DFT results

crystal	symmetry	system	experiment	functional	remark	result
CaPbO₂	C2/c	-	-	DFT-r2SCAN	-	total (electronic + ionic) dielectric constant 49.1
ScSbF₆	R3̄	-	-	DFT-r2SCAN	-	volume per atom 16.9 Å³/atom
YGeAsO₆	P312	-	-	DFT-HSE06	-	volume per atom 11.2 Å³/atom
RhBO₃	C2/c	-	-	DFT-r2SCAN	-	net spin moment 0.00 μB/atom
MgBe2Br6	C2/m	-	-	rev-vdW-DF2	-	heat of formation -1.14 eV atom⁻¹
Sr₂WO₅	Pna2₁	-	-	DFT-r2SCAN	-	high-frequency dielectric constant 4.05; lowest zone-center optical phonon frequency 31 cm-1; highest phonon frequency at Γ with the non-analytical term correction 874 cm-1; average frequency of the IR-active modes 95 cm-1
HfGeO4	I41/a	-	-	DFT-r2SCAN	-	ρ 8.45 g/cc; signed distance to the hull of all other phases (positive above) -14 meV per atom
Ag₃PS₄	I4̄2m	-	Ag3PS4 (Pmn21): volume 21.32 Å³/atom (diffraction)	HSE06+D3	-	volume per atom 20.9 Å³/atom
Be₂P₂O₇	C2/m	-	-	r2SCAN+rVV10	-	ρ 2.31 g/cc; signed distance to the hull of all other phases (positive above) 20 meV per atom; cohesive energy per atom 5.81 eV atom⁻¹
NaTaO₃	R3̄c	-	NaTaO3 (orthorhombic perovskite, Pnma): formation enthalpy -1378 kJ/mol, or -2.856 eV/atom (powder, 298 K, oxide melt solution calorimetry with thermochemical cycle)	r2SCAN+rVV10	-	heat of formation -2.93 eV atom⁻¹
VTcO6	P1	-	-	DFT-HSE06	-	theoretical smallest valence-to-conduction band separation at the same k-point 1.98 eV
Yb3Tl2H2	I4/mmm	-	-	DFT-r2SCAN	-	heat of formation -0.64 eV atom⁻¹
delafossite CuRhO₂	-	-	-	an optimally tuned hybrid (PBE-based, with a spin-orbit correction)	-	theoretical lowest direct band gap minus fundamental band gap from the optimally tuned hybrid 0.72 eV
Ba₂GaSbO₆	Fm3̄m	-	-	G₀W₀@r2SCAN, before the exciton	-	theoretical E_g (G0W0, no excitonic correction) 2.56 eV
CaB₂O₃F₂	C2	-	-	DFT-r2SCAN	-	heat of formation -3.10 eV atom⁻¹
half-Heusler TiIrAs	-	temperature: 300	-	Boltzmann equation in r2SCAN	-	κ_l,avg at T = 300 K (r²SCAN) 25.1 W m-1 K-1
CsPb₂F₅	I4/mmm	-	-	r2SCAN+rVV10	-	volume per atom 18.6 Å³/atom
BiAlO₃	P4mm	-	-	DFT-PBEsol	-	net spin moment 0.00 μB/atom
CsWAsO6	P3	-	-	DFT-r2SCAN	-	volume per atom 16.7 Å³/atom
Be₃TaBO₇	R3m	-	-	DFT-HSE06	-	theoretical smallest valence-to-conduction band separation at the same k-point 5.36 eV
V₂AlC MAX phase	-	-	-	phonons alone in r2SCAN, at 300 K	-	mean free path of conduction electrons at 300 K with the r2SCAN meta-GGA 7.0 nm
Na₂SnBi	P4/mmm	-	-	r2SCAN+rVV10, from the optical spectrum	-	free-carrier plasma frequency ω_p 7.38 eV
HgSbO₃	P3̄1m	-	-	r2SCAN with independent particles and HSE06's gap, where absorption reaches 1 per μm	by direct transitions alone, 0.25 eV above the indirect gap	photon energy at which the absorption coefficient reaches 1 μm⁻¹ 2.15 eV
LiMgIn	I4mm	-	-	DFT-PBEsol	-	net spin moment 0.00 μB/atom